Compound, Space group, System, Method, Remark, Calculated bandgap energy [eV], experiment
BaCa2SeO6, R-3, -1% biaxial strain in the (0001) plane, PBE0, -, 5.50, -
tetragonal K2TeBr4I2, I4/m, "(001) biaxial strain, ε = -3%", rSCAN, -, 2.04, -
Cd2AlIn3O8, R-3m, -, HSE06, -, 2.74, -
triclinic AuBr3, P-1, -, vdW-DF3-opt1, -, 0.62, -
tetragonal Cu2InGaS4, I-4, keeping the Cu2InGaSe4 lattice, TASK, -, 1.88, -
monoclinic SnGe3SeTe3, Pm, "(001) biaxial strain, ε = -1.5%", LDA (VWN), -, 0.00, -
monoclinic InGa2AlAs3P, Cm, -, HSE06, -, 1.53, -
rhombohedral Ag5Sn, R32, -, vdW-DF-cx, -, 0.00, -
CaAl2Si2-type BaCd2As2, -, under 0.5 GPa pressure, r2SCANh, -, 1.18, "BaCd2As2 (P-3m1) at ambient pressure: band gap = 0.73 eV (powder, photoluminescence)"
chalcopyrite-type ZnGeP2, -, -, GLLB-SC, -, 1.99, band gap = 2.2 eV
cubic Ti2CoSi, F-43m, -, HSE06, doubtful, 0.76, -
monoclinic InGeS3, C2/m, -, optB86b-vdW, -, 0.64, -
tetragonal TiVNb6, P4/mmm, -, HISS+SOC, -, 0.00, -
cubic CaZnAgGa, F-43m, -, HSE06, -, 0.00, -
Ta2O5, Pbam, -, r2SCAN0, -, 5.55, Ta2O5 (phase not stated): band gap = 4.2 eV (300 K)
orthorhombic Ca2TiO4, Pbam, -, GGA-PBEsol, -, 2.69, -
tetragonal VAu3, I4/mmm, -, PBEsol+SOC, not the ground state, 0.00, -
CsBrI2, R-3m, -, evGW0@r2SCAN, -, 3.89, -
tetragonal Zn2SSe, I-42d, -, N12, -, 1.96, -
rhombohedral LaAgSeTe, R-3m, -, HSE06, -, 2.21, -
monoclinic TaPt2Se4Te2, C2/m, -, HSE06, -, 0.00, -
rhombohedral ScAlN2, R3m, under 8 GPa pressure, HSE06, -, 4.22, -
orthorhombic Cs3AuI2, Immm, -, MN15, -, 4.67, -
tetragonal PbZn4SeTe4, I4/mmm, -, GGA-PBEsol, -, 0.00, -